First-principles data

PET-OMAD-S (machine-learned potential) predicts that KMgSb [#129] has a C44 of 11.44 GPa, a maximum phonon frequency at Γ (simulation cell) of 263.4 1/cm, a Poisson's ratio (Hill) of 0.240, a longitudinal acoustic velocity (polycrystalline average) of 3.583 km/s, a shear sound speed (polycrystalline) of 2.097 km/s and a Debye temperature (elastic) of 220.2 K.
GGA-PBEsol predicts that CsCl-type AuLu has a C44 of 47.80 GPa, a Poisson's ratio (Hill) of 0.332, a longitudinal acoustic velocity (polycrystalline average) of 3.322 km/s, a shear sound speed (polycrystalline) of 1.667 km/s and a Debye temperature (elastic) of 201.5 K.
GGA-PBEsol gives antifluorite Li2Te [Fm-3m] a C44 of 21.25 GPa, a Poisson's ratio (Hill) of 0.219, a longitudinal acoustic velocity (polycrystalline average) of 3.863 km/s, a shear sound speed (polycrystalline) of 2.316 km/s and a Debye temperature (elastic) of 270.9 K.
As measured, NbAs (I41md) has a Debye temperature of 450 K (Weyl semimetal phase, single crystal, calorimetric, thermal relaxation calorimetry). GGA-PBEsol gives NbAs [I41md] a C44 of 92.55 GPa, a Poisson's ratio (Hill) of 0.272, a longitudinal acoustic velocity (polycrystalline average) of 6.129 km/s, a shear sound speed (polycrystalline) of 3.428 km/s and a Debye temperature (elastic) of 440.5 K.
Experimentally, BN (cubic, F-43m) at ambient pressure has a Poisson's ratio of 0.12. Experimentally, BN (wurtzite, P63mc) at ambient pressure has a longitudinal speed of sound of 16000 m/s (orientational average, inelastic X-ray scattering), a transverse speed of sound of 11450 m/s, or 11.45 km/s (orientational average, inelastic X-ray scattering) and a Debye temperature of 1400 K (300 K). PET-OMAD-S (machine-learned potential) predicts that w-BN (at 16 GPa) has a C44 of 321.5 GPa, a Poisson's ratio (Hill) of 0.164, a longitudinal acoustic velocity (polycrystalline average) of 16.01 km/s, a shear sound speed (polycrystalline) of 10.15 km/s and a Debye temperature (elastic) of 1866 K.
MACE-MPA-0 (machine-learned potential) gives ordered Hf0.5Zr0.5B [#123] a C44 of 51.04 GPa, a Poisson's ratio (Hill) of 0.280, a longitudinal acoustic velocity (polycrystalline average) of 5.650 km/s, a shear sound speed (polycrystalline) of 3.124 km/s and a Debye temperature (elastic) of 424.2 K.
MACE-MPA-0 (machine-learned potential) predicts that AlNiRh [#156] has a C44 of 66.05 GPa, a Poisson's ratio (Hill) of 0.316, a longitudinal acoustic velocity (polycrystalline average) of 5.713 km/s, a shear sound speed (polycrystalline) of 2.964 km/s and a Debye temperature (elastic) of 419.6 K.
In experiments on Al3Ti (I4/mmm), the C44 is 92 GPa (tetragonal, single crystal), the Poisson's ratio is 0.18 and the Debye temperature is 681 K (single crystal, 295 K, from elastic constants, ultrasonic velocities). PET-OMAD-S (machine-learned potential) predicts that D022 Al3Ti has a C44 of 89.55 GPa, a Poisson's ratio (Hill) of 0.177, a longitudinal acoustic velocity (polycrystalline average) of 7.835 km/s, a shear sound speed (polycrystalline) of 4.909 km/s and a Debye temperature (elastic) of 644.2 K.
SevenNet-0 (machine-learned potential) gives CN2Nb2Ti [#187] a C44 of 90.48 GPa, a Poisson's ratio (Hill) of 0.309, a longitudinal acoustic velocity (polycrystalline average) of 8.174 km/s, a shear sound speed (polycrystalline) of 4.297 km/s and a Debye temperature (elastic) of 643.9 K.
MACE-MPA-0 (machine-learned potential) gives CuIr [P4/mmm] a C44 of 110.7 GPa, a Poisson's ratio (Hill) of 0.363, a longitudinal acoustic velocity (polycrystalline average) of 4.369 km/s, a shear sound speed (polycrystalline) of 2.027 km/s and a Debye temperature (elastic) of 286.9 K.
PET-OMat-S (machine-learned potential) gives GaAlP2 [P-4m2] a C44 of 61.52 GPa, a Poisson's ratio (Hill) of 0.243, an empirically predicted hardness H_V of 7.314 GPa, a longitudinal acoustic velocity (polycrystalline average) of 6.724 km/s, a shear sound speed (polycrystalline) of 3.919 km/s and a Debye temperature (elastic) of 470.0 K.
LDA predicts that Al2NP [#156] has a C44 of 50.64 GPa, a Poisson's ratio (Hill) of 0.292, an empirically predicted hardness H_V of 8.939 GPa, a longitudinal acoustic velocity (polycrystalline average) of 8.479 km/s, a shear sound speed (polycrystalline) of 4.596 km/s and a Debye temperature (elastic) of 623.9 K.
SevenNet-l3i5 (machine-learned potential) predicts that CdGeSc [#186] has a C44 of 28.57 GPa, a Poisson's ratio (Hill) of 0.375, a longitudinal acoustic velocity (polycrystalline average) of 3.916 km/s, a shear sound speed (polycrystalline) of 1.749 km/s and a Debye temperature (elastic) of 214.8 K.
PET-OMAD-S (machine-learned potential) predicts that HfOSi [#129] has a C44 of 87.04 GPa, a Poisson's ratio (Hill) of 0.254, a longitudinal acoustic velocity (polycrystalline average) of 5.816 km/s, a shear sound speed (polycrystalline) of 3.339 km/s and a Debye temperature (elastic) of 472.6 K.
PET-OMAD-S (machine-learned potential) gives CuPt-ordered In0.5Ga0.5P [#160] a C44 of 29.93 GPa, a Poisson's ratio (Hill) of 0.291, an empirically predicted hardness H_V of 5.125 GPa, a longitudinal acoustic velocity (polycrystalline average) of 5.064 km/s, a shear sound speed (polycrystalline) of 2.747 km/s and a Debye temperature (elastic) of 322.0 K.
In the lab, InP (F-43m) shows a C44 of 46 GPa (single crystal, 298 K), a Poisson's ratio of 0.36, a Knoop hardness of 535 kgf/mm², or 5.25 GPa (zincblende, 300 K), a longitudinal speed of sound of 5.13 km/s, a transverse speed of sound of 3.103 km/s (zincblende, 300 K, one of two shear modes) and a Debye temperature of 424 K (zincblende, 200 K, calorimetric). GGA-PBEsol predicts that zinc-blende InP [F-43m] has a C44 of 43.28 GPa, a Poisson's ratio (Hill) of 0.292, an empirically predicted hardness H_V of 4.873 GPa, a longitudinal acoustic velocity (polycrystalline average) of 4.796 km/s, a shear sound speed (polycrystalline) of 2.599 km/s and a Debye temperature (elastic) of 294.0 K.
PET-OMat-S (machine-learned potential) gives N4TaTiZr2 [#123] a C44 of 94.86 GPa, a Poisson's ratio (Hill) of 0.292, a longitudinal acoustic velocity (polycrystalline average) of 7.117 km/s, a shear sound speed (polycrystalline) of 3.856 km/s and a Debye temperature (elastic) of 572.4 K.
PET-OMAD-S (machine-learned potential) gives CN2NbTi2 [#107] a C44 of 132.0 GPa, a Poisson's ratio (Hill) of 0.245, a longitudinal acoustic velocity (polycrystalline average) of 8.754 km/s, a shear sound speed (polycrystalline) of 5.086 km/s and a Debye temperature (elastic) of 781.2 K.
SevenNet-l3i5 (machine-learned potential) predicts that Al2C2Mo3Ti [#156] has a C44 of 66.15 GPa, a Poisson's ratio (Hill) of 0.323, a longitudinal acoustic velocity (polycrystalline average) of 6.235 km/s, a shear sound speed (polycrystalline) of 3.189 km/s and a Debye temperature (elastic) of 445.4 K.
GFN1-xTB (tight binding) predicts that AlAsIn2P2 [#119] has a C44 of 26.59 GPa, a Poisson's ratio (Hill) of 0.344, an empirically predicted hardness H_V of 3.436 GPa, a longitudinal acoustic velocity (polycrystalline average) of 4.670 km/s, a shear sound speed (polycrystalline) of 2.275 km/s and a Debye temperature (elastic) of 261.1 K.
In the lab, Ag (Fm-3m) shows a C44 of 45.3 GPa (single crystal, 298 K), a Poisson's ratio of 0.38 (fcc), a longitudinal speed of sound of 3650 m/s (298 K), a transverse speed of sound of 1660 m/s, or 1.66 km/s and a Debye temperature of 225 K (bulk). GGA-PBEsol predicts that fcc Ag has a C44 of 53.25 GPa, a Poisson's ratio (Hill) of 0.366, a longitudinal acoustic velocity (polycrystalline average) of 3.916 km/s, a shear sound speed (polycrystalline) of 1.800 km/s and a Debye temperature (elastic) of 236.5 K.
GGA-PBEsol predicts that ordered Ta1.5Nb0.5C [#156] has a C44 of 116.0 GPa, a Poisson's ratio (Hill) of 0.281, a longitudinal acoustic velocity (polycrystalline average) of 5.751 km/s, a shear sound speed (polycrystalline) of 3.174 km/s and a Debye temperature (elastic) of 440.5 K.
In experiments on ZnO (P63mc) at ambient pressure, the C44 is 42.3 GPa (single crystal), the Poisson's ratio is 0.351 (ceramic, 298 K, 0.5% porosity), the longitudinal speed of sound is 6340 m/s, the transverse speed of sound is 3 km/s and the Debye temperature is 419 K (298 K, from elastic constants, sound velocities). PET-OMAD-S (machine-learned potential) predicts that wurtzite ZnO [P63mc] (at 8 GPa) has a C44 of 27.68 GPa, a Poisson's ratio (Hill) of 0.416, a longitudinal acoustic velocity (polycrystalline average) of 6.080 km/s, a shear sound speed (polycrystalline) of 2.304 km/s and a Debye temperature (elastic) of 347.5 K.
PET-OMat-S (machine-learned potential) predicts that Al2CuRh [#123] has a C44 of 97.99 GPa, a Poisson's ratio (Hill) of 0.336, a longitudinal acoustic velocity (polycrystalline average) of 5.672 km/s, a shear sound speed (polycrystalline) of 2.820 km/s and a Debye temperature (elastic) of 396.3 K.
SevenNet-0 (machine-learned potential) gives chalcopyrite Ga0.5Al0.5As [#122] a C44 of 36.91 GPa, a Poisson's ratio (Hill) of 0.293, an empirically predicted hardness H_V of 4.537 GPa, a longitudinal acoustic velocity (polycrystalline average) of 4.869 km/s, a shear sound speed (polycrystalline) of 2.635 km/s and a Debye temperature (elastic) of 305.0 K.
PET-OMAD-S (machine-learned potential) predicts that RhNiAl2 [P4/mmm] has a C44 of 112.4 GPa, a Poisson's ratio (Hill) of 0.316, a longitudinal acoustic velocity (polycrystalline average) of 6.122 km/s, a shear sound speed (polycrystalline) of 3.173 km/s and a Debye temperature (elastic) of 456.1 K.
MACE-MPA-0 (machine-learned potential) gives VWGe4 [P4/mmm] a C44 of 101.9 GPa, a Poisson's ratio (Hill) of 0.191, a longitudinal acoustic velocity (polycrystalline average) of 5.362 km/s, a shear sound speed (polycrystalline) of 3.314 km/s and a Debye temperature (elastic) of 439.8 K.
PET-OMat-S (machine-learned potential) gives AuGaSc [#186] a C44 of 36.92 GPa, a Poisson's ratio (Hill) of 0.315, a longitudinal acoustic velocity (polycrystalline average) of 4.001 km/s, a shear sound speed (polycrystalline) of 2.079 km/s and a Debye temperature (elastic) of 261.1 K.
PET-MAD-S 1.6 (machine-learned potential) gives Al4NP3 [#160] a C44 of 50.06 GPa, a Poisson's ratio (Hill) of 0.275, an empirically predicted hardness H_V of 7.690 GPa, a longitudinal acoustic velocity (polycrystalline average) of 8.106 km/s, a shear sound speed (polycrystalline) of 4.513 km/s and a Debye temperature (elastic) of 572.6 K.
PET-OMAD-S (machine-learned potential) predicts that thiogallate-type Al2CdS4 has a C44 of 31.65 GPa, a maximum phonon frequency at Γ (simulation cell) of 440.7 1/cm, a Poisson's ratio (Hill) of 0.264, a longitudinal acoustic velocity (polycrystalline average) of 4.735 km/s, a shear sound speed (polycrystalline) of 2.681 km/s and a Debye temperature (elastic) of 316.4 K.
PET-OMat-S (machine-learned potential) gives C2NbV [#187] a C44 of 122.1 GPa and a Poisson's ratio (Hill) of 0.353.
PET-OMAD-S (machine-learned potential) gives B8Mg3Sc [#191] a C44 of 89.41 GPa, a maximum phonon frequency at Γ (simulation cell) of 792.9 1/cm, an alloy formation enthalpy from the P6/mmm parent compounds MgB2 and ScB2 of 11.98 meV/atom, a Poisson's ratio (Hill) of 0.170, a longitudinal acoustic velocity (polycrystalline average) of 10.80 km/s and a shear sound speed (polycrystalline) of 6.814 km/s.